Simulation summary

HISS gives Hf<sub>3</sub>Ti<sub>3</sub>In<sub>2</sub> intermetallic in C222, orthorhombic (remark: doubtful: the average over energy may be far from the value at the Fermi level itself, and can even change the other way) a mean density of states in a window of roughly ±0.4 eV centred on E<sub>F</sub> of 0.593 states/eV per atom.
r2SCAN+rVV10 predicts that 1T-germanium ditelluride in P-3m1, trigonal has a mean density of states in a window of roughly ±0.2 eV centred on E<sub>F</sub> of 0.514 states/eV per atom and a mean carrier speed at the Fermi energy of 10.94 10⁵ m/s.
HSE06+D3(BJ) predicts that Cu<sub>3</sub>AgBr<sub>4</sub>Cl<sub>4</sub> in C2/m, monoclinic has a calculated E<sub>g</sub> of 0.00 eV.
DFT-LDA gives ZrSn2S3Se3 in P3m1 an atomic volume of 23.1 Å^3/atom.
EV93 predicts that Ac<sub>2</sub>SeSCl<sub>2</sub> in P-4m2, tetragonal has a direction-averaged optical dielectric constant of 4.463, a long-wavelength index of refraction (isotropic average) of 2.113 and a refractive index difference n<sub>e</sub> − n<sub>o</sub> of 0.000.
DFT (PBEsol) predicts that Cd<sub>4</sub>S<sub>3</sub>Te in R3m, rhombohedral has an atomic volume of 26.9 Å^3/atom.
MACE-MPA-0 (machine-learned potential) gives NbHf<sub>2</sub>SiC<sub>4</sub> in P3m1, trigonal a lowest ω<sub>opt</sub>(Γ) (< 0 if imaginary) of 50.67 1/cm.
TM gives lithium indium disulfide in P-4m2, tetragonal an atomic volume of 22.2 Å^3/atom. Experimentally, LiInS2 (Pna21) has a volume of 22.43 Å³/atom (diffraction).
DFT (PBEsol) predicts that the gallium aluminum antimonide GaAl<sub>4</sub>Sb<sub>5</sub> in I-4, tetragonal (remark: doubtful) has a low-frequency dielectric constant of 14.2.
DFT-LDA predicts that calcium monotelluride in P6<sub>3</sub>/mmc, hexagonal has a calculated lowest direct band-gap energy E<sub>dir</sub> of 1.673 eV.
rev-vdW-DF2 predicts that palladium ditelluride in P-3m1, trigonal (+2% uniaxial strain along [11-20], other dimensions held) has a mean density of states in a window of roughly ±0.2 eV centred on E<sub>F</sub> of 0.511 states/eV per atom, a mean carrier speed at the Fermi energy of 6.139 10⁵ m/s, a strain energy of 3.461 meV per atom and a uniaxial normal stress (compression negative) of 2.144 GPa.
HSE06 hybrid DFT gives TiPdAu intermetallic in I4mm, tetragonal a second-order elastic constant C<sub>13</sub> of 135.0 GPa, a second-order elastic constant C<sub>33</sub> of 284.5 GPa, a second-order elastic constant C<sub>44</sub> of 77.26 GPa and a Hill-averaged Poisson ratio of 0.349.